Calculated properties

When ordered Sn$_{0.125}$Si$_{0.875}$C [Cm] is calculated with DFT (LDA) (remark: doubtful: it includes the strain energy of another functional's geometry), the enthalpy of formation is -0.1 eV atom⁻¹. We ran DFT-PBEsol on Si11 Sn1 [P3m1] and found that its enthalpy of formation is 0.1 eV atom⁻¹. When O4 Ti1 V1 [I$\bar{4}$m2] is calculated with DFT (LDA) (remark: doubtful: it includes the strain energy of another functional's geometry), the enthalpy of formation is -3.0 eV atom⁻¹. We ran SevenNet-l3i5 (machine-learned potential) on Au1 Ga1 O3 [C2/c] and found that its enthalpy of formation is -0.8 eV atom⁻¹. We ran DFT (LDA) on Mg1 N2 Si1 [R3m] and found that its enthalpy of formation is -1.1 eV atom⁻¹. When Fe3 N4 [Fd$\bar{3}$m] is calculated with DFT-PBEsol (remark: doubtful), the enthalpy of formation is 0.1 eV atom⁻¹. We ran DFT-r2SCAN on Bi2 Ge2 S5 [Cm] and found that its enthalpy of formation is -0.3 eV atom⁻¹. When Ge4 S1 Se2 Te1 [Cm] is calculated with PBE+D2 (remark: doubtful: it includes the strain energy of another functional's geometry), the enthalpy of formation is -0.2 eV atom⁻¹. When zincblende SnC [F$\bar{4}$3m] is calculated with DFT-r2SCAN (remark: doubtful: it includes the strain energy of another functional's geometry), the enthalpy of formation is 0.7 eV atom⁻¹. When Ba1 Si1 [Cmcm] is calculated with DFT-PBEsol, the enthalpy of formation is -0.5 eV atom⁻¹. In experiments on it, the formation enthalpy is -100.2 kJ/mol (powder, Knudsen effusion vapour pressures). When wurtzite BeO [P63mc] is calculated with PBE+D3, the enthalpy of formation is -2.8 eV atom⁻¹. As measured, it has a formation enthalpy of -599 kJ/mol (298 K). When Ba2Co2OS2F2 [I4/mmm] is calculated with DFT-PBEsol, the enthalpy of formation is -1.9 eV atom⁻¹. We ran DFT-r2SCAN on Sb2 Te3 Y4 [P$\bar{4}$3m] and found that its enthalpy of formation is -1.0 eV atom⁻¹. We ran rev-vdW-DF2 on MnVTe4 [P-6m2] and found that its enthalpy of formation is -0.2 eV atom⁻¹. We ran DFT-PBE on SnSi2O6 [C222] and found that its enthalpy of formation is -2.1 eV atom⁻¹. We ran DFT-PBEsol on Sr2HfTiO6 [I4/m] and found that its enthalpy of formation is -3.4 eV atom⁻¹. When Al1 B1 P2 [P$\bar{3}$m1] is calculated with r2SCAN+rVV10 (remark: doubtful: it includes the strain energy of another functional's geometry), the enthalpy of formation is 0.1 eV atom⁻¹. When HfZrV2W2 [Pmma] is calculated with PET-OMAD-S (machine-learned potential), the enthalpy of formation is -0.1 eV atom⁻¹. When Ge1 Pd2 Pt2 Si1 [Cm] is calculated with DFT-PBE (remark: doubtful: it includes the strain energy of another functional's geometry), the enthalpy of formation is -0.5 eV atom⁻¹. When Ba1 Ga1 Gd1 [Pnma] is calculated with PBE+U, the enthalpy of formation is -0.3 eV atom⁻¹. When Cu1 Ni2 Pd1 Sn4 [P2/m] is calculated with DFT-PBE (remark: doubtful: it includes the strain energy of another functional's geometry), the enthalpy of formation is -0.2 eV atom⁻¹. We ran DFT-r2SCAN on Ca1 O6 Sn2 Sr1 [P4/mmm] and found that its enthalpy of formation is -2.4 eV atom⁻¹. We ran SevenNet-0 (machine-learned potential) on C3 Hf1 Ta2 [P$\bar{3}$m1] and found that its enthalpy of formation is -0.8 eV atom⁻¹. When ordered Mg$_{0.4}$Zn$_{0.6}$O [R3m] is calculated with MACE-MPA-0 (machine-learned potential), the enthalpy of formation is -2.0 eV atom⁻¹.